Simulation summary

Compound & Symmetry & System & Functional & Remark & Result & experimental value \\
\hline
HfTi3O8 & C222 & - & LAK & doubtful: it includes the strain energy of another functional's geometry & enthalpy of formation -3.54 eV atom⁻¹ & - \\
rock-salt TiC & Fm-3m & - & PET-OMAD-S (machine-learned potential) & - & average volume per atom 9.9 Å3/atom & volume = 10.13 Å³/atom (diffraction) \\
B2 AlCo & - & - & PBE & - & average volume per atom 11.6 Å3/atom & - \\
(112̄0) RbO₃Br surface & #160 & 12.3 Å thick layer & r²SCAN & - & average nearest-neighbour interatomic distance 1.919 angstrom; film thickness measured between the outermost atomic centers 11.45 angstrom; min. internuclear distance 1.653 angstrom & - \\